Sc5GaN6 (C2/m) / PBEsol / mean atomic volume 10.9 A^3/atom
columbium carbide (P6_3/mmc) / PBEsol / mean atomic volume 11.0 A^3/atom [experimental value: NbC (Fm-3m): volume = 11.16 Å³/atom (diffraction)]
NbV5Sn2 (P-4m2) / PET-MAD-S 1.6 (machine-learned potential) / mean atomic volume 15.6 A^3/atom
Ta4Nb4C7P (Imm2) / PET-OMat-S (machine-learned potential) / mean atomic volume 12.3 A^3/atom
Si7C (P-43m) / MEAM (force field) / mean atomic volume 17.6 A^3/atom
zinc-blende indium monoantimonide / PBEsol / mean atomic volume 34.7 A^3/atom [experimental value: volume = 33.85 Å³/atom (diffraction)]
Sb4SSe2Te3 (Cm) / r2SCAN+D3(BJ) / mean atomic volume 29.5 A^3/atom
FePdNi2 (I4/mmm) / EAM (force field) / mean atomic volume 12.2 A^3/atom
ilmenite-type LiAsO3 (R-3) / SevenNet-l3i5 (machine-learned potential) / mean atomic volume 10.0 A^3/atom [experimental value: volume = 9.48 Å³/atom (diffraction)]
InAl2P2As (P3m1) / PBEsol / mean atomic volume 22.8 A^3/atom
orthorhombic germanium(II) sulfide / optB88-vdW / mean atomic volume 22.1 A^3/atom [experimental value: volume = 20.48 Å³/atom (diffraction)]
RuNiSi4 (C2/m) / PBEsol / mean atomic volume 13.6 A^3/atom
ordered PbS0.6Se0.4 (R-3m) / PBEsol / mean atomic volume 26.8 A^3/atom
quartz-type germanium(IV) oxide / MACE-MPA-0+D3(BJ) (machine-learned potential) / mean atomic volume 13.8 A^3/atom [experimental value: volume = 13.53 Å³/atom (diffraction)]
ordered Zn0.75Cd0.25Te (P-43m) / PET-MAD-S 1.6 (machine-learned potential) / mean atomic volume 30.1 A^3/atom
Pt2Si (I4/mmm) / PET-OMat-S (machine-learned potential) / mean atomic volume 15.7 A^3/atom [experimental value: volume = 15.49 Å³/atom (diffraction)]
La3YSc4O12 (Pm) / PBEsol / mean atomic volume 12.9 A^3/atom
ordered ZrBr3.5Cl0.5 (P1) / PBE+D3(BJ) / mean atomic volume 31.9 A^3/atom
Sc2PtCdZn2 (Amm2) / PBEsol / mean atomic volume 17.3 A^3/atom
B2 nickel monoaluminide (Pm-3m) / MACE-MPA-0 (machine-learned potential) / mean atomic volume 12.0 A^3/atom [experimental value: volume = 11.96 Å³/atom (diffraction)]
Hf2Ti6C5 (R-3m) / SevenNet-l3i5 (machine-learned potential) / mean atomic volume 13.1 A^3/atom
zinc-blende indium monophosphide / revTPSS / mean atomic volume 25.9 A^3/atom [experimental value: volume = 25.03 Å³/atom (diffraction)]
ordered FeSn0.5Si0.5 (P-6m2) / PET-OMat-S (machine-learned potential) / mean atomic volume 15.1 A^3/atom
cadmium dichloride (R-3m) / PBE+D3(BJ) / mean atomic volume 24.9 A^3/atom [experimental value: volume = 24.94 Å³/atom (diffraction)]